Within r2SCAN meta-GGA, the (101) surface of CaIrSi3 (space group I4mm) is found to have a surface energy per unit area of 1.2 J/m². The (010) surface of Tl2Cu2SnTe4 (space group Fmm2) was studied in r2SCAN meta-GGA, where its surface energy per unit area equals 0.2 J/m². Within r2SCAN meta-GGA, Aurivillius-phase W2Bi2O9 (space group Pbcn) is found to have an E_form of -2.0 eV atom⁻¹. Within GGA-PBEsol, Fe2GeSi (space group P4/mmm) is found to have a shear modulus G of 85 GPa and a Young's modulus E of 228 GPa. Zr2BS MAX phase was studied in GGA-PBEsol, where its ρ_calc equals 5.85 g/cm3, its formation energy with respect to competing phases equals 30 meV/atom and its D(EF) equals 0.48 per eV per atom. Within the study of doping limits (r2SCAN, against HSE06's band edges), ZrTe4 (space group I41/a) is found to have an n-type Fermi-level limit below EC of 0.05 eV. MgLa2O2Se2 (space group P-4m2) was studied in DD-RSH-CAM with spin-orbit coupling, where its calculated lowest direct band-to-band transition energy minus band gap in DD-RSH-CAM equals 0.00 eV. WRh2O6 (space group P42/mnm) was studied in r2SCAN meta-GGA, where its ρ_calc equals 8.31 g/cm3, its formation energy with respect to competing phases equals -5 meV/atom, its atomization energy per atom equals 5.50 eV atom⁻¹ and its D(EF) equals 0.03 per eV per atom. Within r2SCAN+rVV10, nickel phosphorus triselenide (space group C2/m) is found to have a maximum local moment m_max of 1.32 Bohr magnetons, a Js of 0.00 T and an energy gain of the FM state over the most stable alternative spin configuration of -63 meV per magnetic atom. Within r2SCAN meta-GGA, Mn4Ge (space group I4/m) is found to have a magnetization M of 0.0 μ_B/atom. Within r2SCAN+D4, Ge2Te3 (space group R-3m) is found to have a ρ_calc of 6.32 g/cm3, a formation energy with respect to competing phases of 53 meV/atom and a D(EF) of 0.54 per eV per atom. Within r2SCAN meta-GGA, C15 Rh2Gd is found to have a mean atomic volume of 18 Å3/atom. RhRu4FeTi2B2 (space group P4/mbm) was studied in r2SCAN meta-GGA, where its K0 equals 257 GPa. CaCd2P2 (space group P-3m1) was studied in HSE06 hybrid DFT, where its calculated minimum direct energy gap equals 1.65 eV and its calculated Eg^SOC equals 1.63 eV. Experiment gives it a band gap of 1.58 eV (powder, photoluminescence). Within r2SCAN meta-GGA, the (20-21) facet of AlTa3C2 MAX phase is found to have a surface energy per unit area of 2.5 J/m². Within HSE06 with spin-orbit coupling, Ca3Au2Bi2 (space group Cmmm) is found to have an Eg(HSE06) − Eg(HSE06+SOC) of 0.00 eV. Within HSE06 hybrid DFT, Ba2GeN (space group Pnma) is found to have a calculated band-gap energy of 0.0 eV. Within r2SCAN meta-GGA, the (1 1 0) facet of Zr4CN (space group I41md) is found to have a surface energy per unit area of 2.5 J/m². CdEu (space group Pm-3m) was studied in r2SCAN meta-GGA, where its E_form equals -0.4 eV atom⁻¹. Within r2SCAN meta-GGA, Rh7Er3P4 (space group C2/m) (remark: 4f moments left out) is found to have a magnetization M of 0.0 μ_B/atom. Within HSE06 with spin-orbit coupling where it matters, at 300 K, CuAu-ordered GaInP2 (space group P-4m2) is found to have a HSE06 density-of-states hole mass mdh of 0.51 m_0. Within GGA-PBEsol, the (013) surface of Ca3Au3In (space group Pnma) is found to have a WF of 3.4 eV. The (11-1) surface of SnH4 (space group C2/c) was studied in r2SCAN+rVV10, where its surface energy per unit area equals 0.1 J/m². PbBaBr2F2 (space group P4mm) was studied in HSE06 hybrid DFT, where its calculated band-gap energy equals 4.3 eV.